DFT results

Pt3Se4Te2 [No. 164] was studied in rev-vdW-DF2, where its theoretical band gap equals 0.00 eV. LuCu2Tl [No. 225] was studied in PET-OMAD-S (machine-learned potential), where its formation energy equals -0.14 eV per atom. Within r2SCAN+SOC, Ca4SbNbS8 [No. 12] is found to have a density of states within about 0.4 eV of the Fermi level of 0.183 states/eV per atom. Within PBE+D3(BJ), ordered WS1.5Te0.5 [No. 156] (uniaxially strained by -2.4% along [1-100]) is found to have a volume of 18.6 Å³ per atom. AlBN2 [No. 187] was studied in revPBE, where its theoretical band gap equals 2.34 eV. When unstrained Co3Sn2S2 (R-3m) is measured, the saturation moment per atom is 0.1412 μB (single crystal, 50 K, saturation magnetisation from M-H loop). Within PBE, Co3Sn2S2 [R-3m] (+0.5% biaxial strain in the (0001) plane) is found to have a magnetic moment of 0.14 μB per atom. HfAg3 [No. 194] was studied in PBEsol, where its density of states within about 0.4 eV of the Fermi level equals 0.921 states/eV per atom. Within PBE, wurtzite InAs (+2% strain along [1-100], no Poisson relaxation) is found to have a mean distance to the nearest neighbour of 2.695 Å, a shortest distance from As to its first shell of neighbours of 2.695 Å and a longest distance from As to its first shell of neighbours of 2.706 Å. Within PET-MAD-S 1.6 (machine-learned potential), KCdSb [No. 129] (ε_biax = -2% in the (001) plane) is found to have a lowest optical phonon at the zone centre (negative if imaginary) of 50.16 cm⁻¹. Within PBEsol, CdZnO2 [P3m1] (at 20 GPa) is found to have a lattice constant a of 3.162 Å, a density of 7.179 g/cm³, a mean distance to the nearest neighbour of 1.957 Å, a shortest distance from Zn to its first shell of neighbours of 1.856 Å, a longest distance from Zn to its first shell of neighbours of 1.929 Å and a change in volume of -12.57 %. ordered Ge0.25Si0.75 [No. 42] (ε_biax = -1% in the (100) plane) was studied in Tersoff (force field), where its volume equals 21.6 Å³ per atom. Pb6OS5 [C2/m] was studied in PBE, where its formation energy equals -0.58 eV per atom. A nanosheet of PtZrTiS6 (in-plane strain: +3%, biaxial) was studied in PBE+SOC, where its electron effective mass equals 1.03 electron masses. Within PBEsol, MgAl [No. 10] is found to have a lattice constant a of 5.116 Å, a lattice constant b of 2.979 Å, a lattice constant c of 7.686 Å, a density of 2.209 g/cm³, a mean distance to the nearest neighbour of 2.897 Å and a β of the conventional cell of 99.21 °. Sn2GePb [No. 156] (-3% strain along [0001], no Poisson relaxation) was studied in rev-vdW-DF2, where its theoretical band gap equals 0.00 eV. Within PBEsol, MgGeNP [No. 156] (uniaxially strained by +1% along [11-20]) is found to have a lowest optical phonon at the zone centre (negative if imaginary) of 135.6 cm⁻¹, a mean electronic relative permittivity of 8.065 and a long-wavelength refractive index (mean over directions) of 2.840. NaLuO2 [No. 141] (ε_biax = +2.25% in the (001) plane) was studied in PBE, where its lowest optical phonon at the zone centre (negative if imaginary) equals 94.12 cm⁻¹, its mean electronic relative permittivity equals 3.663, its long-wavelength refractive index (mean over directions) equals 1.914 and its birefringence (extraordinary less ordinary index) equals 0.010. LaLuAl2O6 [I-42m] (at 6 GPa) was studied in PBE, where its electron effective mass equals 0.71 electron masses. Within r²SCAN, Fe2Se3O9 [No. 176] (uniaxially strained by +1.5% along [0001]) (remark: not the ground state) is found to have an electron effective mass of 1.88 electron masses. Within PBE, cubic perovskite CsMnF3 (remark: not the ground state) is found to have a volume of 16.9 Å³ per atom. LiMnAs [No. 129] was studied in SevenNet-l3i5 (machine-learned potential), where its formation energy equals -0.34 eV per atom. Within PBEsol, LiLaVAs2 [No. 47] (spins antiparallel between neighbouring (001) planes) is found to have a density of 6.050 g/cm³ and a mean distance to the nearest neighbour of 2.663 Å. Within SevenNet-0 (machine-learned potential), Ge2SiN4 [No. 9] is found to have a formation energy of -0.38 eV per atom. In experiments on LaCuS2 (P21/c), the volume is 20.86 Å³/atom (diffraction). LaCuS2 [P21/c] was studied in SevenNet-0 (machine-learned potential), where its volume equals 20.8 Å³ per atom.